| crystal | symmetry | system | theory | remark | volume per atom [A^3/atom] | observed |
|---|---|---|---|---|---|---|
| rhombohedral ZrHgS2 (zirconium mercury sulfide) | R-3m | - | PET-OMAD-S (machine-learned potential) | - | 23.6 | - |
| cubic Mg-Ru-Ir-Sn compound MgRuIrSn | F-43m | - | DFT (LDA) | - | 15.0 | - |
| hexagonal Sc-Pt-Ga compound ScPt2Ga | P63/mmc | - | HSEsol | - | 16.7 | - |
| CaV2O6 | C2/m | - | DFT (r2SCAN) | - | 14.2 | - |
| trigonal Hf-Co compound Hf2Co | P-3m1 | - | MS1 | - | 17.3 | - |
| Ir5Ag | P4/mmm | - | PET-OMat-S (machine-learned potential) | - | 15.0 | - |
| monoclinic Cu3In2RhO6 (copper indium rhodium oxide) | C2/m | - | DFT (PBEsol) | - | 13.0 | - |
| trigonal ordered NaSe0.75S0.25 | P3m1 | - | hybrid DFT (HSE06) | - | 24.8 | - |
| tetragonal BeZn2CdS4 (beryllium zinc cadmium sulfide) | P-42m | - | DFT (r2SCAN) | - | 19.5 | - |
| MgScNi4 | F-43m | - | MACE-MPA-0 (machine-learned potential) | - | 13.4 | - |
| Ta4AuSiC2 | P-6m2 | - | DFT (PBEsol) | - | 14.0 | - |
| orthorhombic K2Li4BiSb (potassium lithium bismuth antimonide) | Pmm2 | - | hybrid DFT (HSE06) | - | 28.3 | - |
| trigonal Ga3PAsSb | P3m1 | - | HISS | - | 23.5 | - |
| trigonal ordered SnCd2Se0.5Te2.5 | P3m1 | - | PET-MAD-S 1.6 (machine-learned potential) | - | 28.7 | - |
| orthorhombic Cu-Ni-Sn compound Cu3Ni3Sn2 | Fmmm | -3% biaxial strain in the (100) plane | DFT (PBEsol) | - | 12.7 | - |
| rhombohedral InHgPTe | R3m | - | r2SCAN+SOC | - | 29.9 | - |
| monoclinic InBiO4 (indium bismuth oxide) | P2/c | +1.5% biaxial strain in the (001) plane | PET-OMAD-S (machine-learned potential) | - | 13.3 | - |
| cubic Sr-Zn compound Sr4Zn | Pm-3m | - | MS2 | - | 49.5 | - |
| rhombohedral Ba2AgSb (barium silver antimonide) | R3m | - | DFT (r2SCAN) | - | 44.6 | - |
| triclinic MnCr2Se4 (manganese chromium selenide) | P-1 | - | hybrid DFT (HSE06) | doubtful | 20.6 | - |
| L12 Rh3Ti | - | - | optB88-vdW | - | 14.2 | volume = 13.96 Å³/atom (diffraction) |
| triclinic ordered AlI0.5Cl0.5Br2 | P1 | - | HSE06+D3(BJ) | - | 27.0 | - |
| monoclinic RbKNa4H6 (rubidium potassium sodium hydride) | C2/m | - | DFT (PBEsol) | - | 17.5 | - |
| tetragonal MnGaSi (manganese gallium silicide) | I4/mmm | - | optB86b-vdW | - | 13.4 | - |
| cubic Mn-Co compound MnCo7 | Fm-3m | - | r2SCAN+rVV10 | - | 11.1 | - |
| trigonal LaTiTaO6 (lanthanum titanium tantalum oxide) | P-31c | +1% biaxial strain in the (0001) plane | PET-OMAD-S (machine-learned potential) | - | 13.5 | - |
| Al8P4As3Sb | P3m1 | -1.5% uniaxial strain along [11-20] | DFT (r2SCAN) | - | 22.2 | - |
| trigonal La2CN2O2 | P-3m1 | - | DFT (PBEsol) | - | 16.2 | - |
| tetragonal ZrBa2S2Te2 | I4/mmm | - | DFT (LDA) | - | 29.6 | - |
| hexagonal Ba-Au-Ag compound BaAu3Ag2 | P6/mmm | - | vdW-DF2 | - | 25.8 | - |
| Fe2AlSi | P4/mmm | -3.6% biaxial strain in the (100) plane | MS-B86bl | - | 10.4 | - |
| half-Heusler ScPdSb | F-43m | - | DFT (PBEsol) | - | 20.8 | - |